1. titanium tantalum carbide (TiTa2C2) (space group Immm, no. 71), using the HfTa2C2 cell parameters: HSEsol (remark: without LO-TO splitting) highest zone-center phonon frequency 655 cm⁻¹
2. Co-Al compound Co7Al2 (space group P-3m1, no. 164): GGA-PBEsol bulk modulus 207 GPa
3. potassium rubidium silver oxide (KRbAg2O4) (space group Amm2, no. 38): MACE-MPA-0 (machine-learned potential) formation energy -0.81 eV per atom
4. MoTi2S5Se (space group P3m1, no. 156): GFN1-xTB (tight binding) (remark: doubtful: it relaxed to a cell whose proportions differ from the given one's by over 8%) bulk modulus 43 GPa
5. V-W compound VW2 (space group C2/m, no. 12): TPSS density of states within about 0.2 eV of the Fermi level 0.516 states/eV per atom
6. L12 Ni3Ge (space group Pm-3m, no. 221), -0.8% strain applied along the [111] axis: LDA lowest optical phonon at the zone centre (negative if imaginary) 173.6 cm⁻¹
7. 1T-ZrSe2 (space group P-3m1, no. 164): r2SCAN+D3(BJ) volume 25.5 Å³ per atom
8. θ-MnN (space group I4/mmm), +3% uniaxial strain along [110]: HSE (remark: doubtful) energy relative to the unstrained cell 5.528 meV/atom
9. Rb3ScAl2Sb3H3 (space group R3): PET-OMat-S (machine-learned potential) shear modulus (Hill average) 9.63 GPa, Young's modulus (Hill average) 25.13 GPa, highest zone-centre vibration of the computed cell 1543 cm⁻¹, energy of mixing from RbScSbH and RbAlSbH in the P3m1 structure 16.58 meV/atom, Poisson's ratio (Hill average) 0.305, longitudinal speed of sound in a polycrystal 3.170 km/s
10. Sn3Rh3Zr3Li2Na (space group Imm2, no. 44): PBEsol+DMFT largest lasting moment of a d shell in the paramagnet 0.044 μB, largest instantaneous moment of a d shell 1.188 μB
11. calcium osmium oxide (CaOsO4) (space group I41/a, no. 88): GGA-PBEsol largest spin moment on one atom 0.714 μB
12. Ba3STe2 (space group P-3m1, no. 164): PET-OMAD-S (machine-learned potential) shear modulus (Hill average) 18.75 GPa, Young's modulus (Hill average) 47.52 GPa, elastic constant C11 56.59 GPa, elastic constant C12 18.95 GPa, elastic constant C13 25.72 GPa, elastic constant C33 52.03 GPa
13. Zr-Rh-Pd-Au compound ZrRhPdAu (space group Pmmm, no. 47), +1.6% strain applied along the [010] axis: HSE (remark: without LO-TO splitting) highest zone-center phonon frequency 193 cm⁻¹
14. Ru-Pt-Cu-Al compound RuPtCuAl (space group Pmmm, no. 47): AM05 formation energy -0.38 eV per atom
15. PdAg2F6 (space group P-31m): GGA-PBEsol volume 14.0 Å³ per atom
16. AlGa3P3As (space group R3m): GGA-PBEsol (remark: without LO-TO splitting) highest zone-center phonon frequency 439 cm⁻¹
17. ZrAuCuIn (space group F-43m): GGA-PBEsol formation energy -0.37 eV per atom
18. Ta3VRh4 (space group I4/mmm): r²SCAN density of states within about 0.2 eV of the Fermi level 0.844 states/eV per atom
19. cerium palladium phosphide (CePdP) (space group P63/mmc, no. 194): GGA-PBEsol net magnetic moment 0.31 μB per atom
20. ScAlN2 (space group R-3m), -1.6% uniaxial strain along [11-20]: SCAN+rVV10 energy relative to the unstrained cell 3.512 meV/atom, uniaxial stress, positive in tension -7.046 GPa
21. Hf-Ni-Pt compound Hf6NiPt (space group Pm-3, no. 200): LAK computed band gap 0.00 eV
22. NbIO4F2 (space group P1): optB88-vdW (remark: doubtful: the cell and its end members may not have kept one structure) energy of mixing from IO2F and NbO2F in the Cc structure 2.996 meV/atom
23. lead cadmium selenide (Pb6CdSe7) (space group I4/mmm, no. 139): ωB97X (remark: doubtful: the k-mesh, or the interpolation on it, may be too coarse) computed smallest direct gap 7.650 eV
24. Hf-Zr-Al compound Hf2ZrAl3 (space group Cmmm, no. 65), using the Hf2ZrIn3 cell parameters: GGA-PBEsol (remark: without LO-TO splitting) highest zone-center phonon frequency 243 cm⁻¹
25. Nb-Co compound Nb2Co (space group I4/mcm, no. 140): r²SCAN resistivity at 300 K 46.2 μΩ cm
26. tantalum carbide (Ta6C5) (space group C2/m, no. 12), (001) in-plane biaxial strain of +1%: r²SCAN (remark: without LO-TO splitting) highest zone-center phonon frequency 719 cm⁻¹
27. AlGa4Sb4As (space group I-4m2, no. 119): HSE (remark: without LO-TO splitting) highest zone-center phonon frequency 346 cm⁻¹
28. Zn-Ga-Al compound Zn2GaAl (space group C2/m, no. 12): r2SCAN+SOC volume 15.5 Å³ per atom
29. MgSO4 (space group Pmn21): GGA-PBEsol bulk modulus 78 GPa [measured: MgSO4 (Cmcm): bulk modulus = 64.11 GPa (neutron powder diffraction to 6.4 GPa at room temperature)]
30. SrZn2O3 (space group Immm): HSE computed band gap 2.99 eV
31. Mg-Sc-Co-Ni compound MgScCo2Ni2 (space group Imm2, no. 44): r2SCAN+rVV10 formation energy -0.25 eV per atom
32. Cu2NaPSe4 (space group I-42m, no. 121): HSE volume 22.7 Å³ per atom